Simulation summary

| Crystal | Symmetry | System | Functional | Remark | V/N [Å³ per atom] | expt. |
|---|---|---|---|---|---|---|
| CrFeSTe | P3m1 | - | SevenNet-l3i5 (machine-learned potential) | doubtful: it relaxed to a cell whose proportions differ from the given one's by over 8% | 15.8 | - |
| PdPb2 | I4/mcm | - | r2SCAN | - | 23.7 | volume 22.95 Å³/atom (diffraction) |
| HfPtSe4 | C2/m | (100)-plane biaxial strain: -0.5% | rev-vdW-DF2 | - | 23.4 | - |
| Ba2NbO6Zr | P4/mmm | - | SevenNet-l3i5 (machine-learned potential) | - | 14.9 | - |
| rhombohedral cesium germanium chloride | R3m | - | rSCAN | - | 31.7 | - |
| CoCuAl2 | R3m | - | PET-OMat-S (machine-learned potential) | - | 13.3 | - |
| ordered Cd0.5Zn0.5Te | P-4m2 | (110)-plane biaxial strain: +2.4% | PBE | - | 32.7 | - |
| ordered Ti0.5Zr0.5N | P-6m2 | (10-10)-plane biaxial strain: +1% | PBE | - | 11.1 | - |
| AuCuO | Cmme | - | PBE+D3 | doubtful: it relaxed to a cell whose proportions differ from the given one's by over 8% | 15.6 | - |
| Al3N7Sc3Y | R3m | (0001)-plane biaxial strain: +3.6% | PBEsol | - | 11.0 | - |
| Cs2Co3N2S | P6/mmm | - | PET-OMat-S (machine-learned potential) | - | 28.1 | - |
| Se (selenium) | P3121 | (0001)-plane biaxial strain: -0.75% | PBE+D3 | - | 25.3 | unstrained Se (P3221): volume 27.10 Å³/atom (diffraction) |
| Ir4ScZr | F-43m | - | PET-OMat-S (machine-learned potential) | - | 17.0 | - |
| NaNbO3 | R3m | -0.75% biaxial strain in the (0001) plane | PBE | - | 12.6 | unstrained NaNbO3 (Pbcm): volume 11.88 Å³/atom (diffraction) |
| TaC (tantalum carbide) | P63mc | - | r2SCAN | - | 13.9 | TaC (Fm-3m): volume 11.04 Å³/atom (diffraction) |
| ordered WSe0.5Te1.5 | P-6m2 | P3m1 ordering, 15% unlike pairs | PBE+D3(BJ) | - | 23.1 | - |
| ordered Cd0.5Zn0.5O | P3m1 | - | PBEsol | - | 13.9 | - |
| Ba2LaNbO6 | C2/m | (100)-plane biaxial strain: -1% | PBE | - | 16.3 | unstrained Ba2LaNbO6 (C2/m): volume 16.10 Å³/atom (diffraction) |
| Mg2N4SiSn | I-4 | under uniaxial strain of -1.6% in the [001] direction | PET-OMAD-S+D3(BJ) (machine-learned potential) | - | 12.0 | - |
| hcp silver | - | (11-20)-plane biaxial strain: +1.5% | rVV10 | - | 18.5 | unstrained Ag (P63/mmc): volume 17.81 Å³/atom (diffraction) |
| CNZr2 | P4/mmm | - | SevenNet-0 (machine-learned potential) | - | 12.8 | - |
| Pd2Ni3 | C2/m | spins alternating (010) planes | PBE | - | 12.7 | - |
| ordered Ni2Si0.25Ge0.75 | P-6m2 | under 4 GPa pressure | PET-OMat-S (machine-learned potential) | - | 11.4 | - |
| AlN (aluminum nitride) | Fm-3m | under uniaxial strain of -1% in the [111] direction | PBEsol | - | 8.3 | unstrained AlN (P63mc): volume 10.43 Å³/atom (diffraction) |
| Bi3SbTe6 | C2/m | - | PET-OMat-S+D3(BJ) (machine-learned potential) | - | 33.4 | - |
| EuO6SrTi2 | I-42m | (100)-plane biaxial strain: +2% | PBEsol | - | 12.0 | - |
| ordered W0.75Mo0.25Te2 | Imm2 | - | rev-vdW-DF2 | - | 25.4 | - |
| AuCuAl4 | Cccm | +1.2% uniaxial strain along [100] | EAM (force field) | - | 17.3 | - |
| LiAgF2 | I41/amd | - | LDA | - | 11.2 | - |
| CoGe4Pt3 | Pm | - | r2SCAN | - | 15.5 | - |
| PbZrO3 (lead zirconate) | P4mm | - | PBE | - | 14.9 | PbZrO3 (Pbam): volume 14.27 Å³/atom (100 K, diffraction) |
| rock-salt TiN | Fm-3m | - | WC | - | 9.3 | volume 9.49 Å³/atom (diffraction) |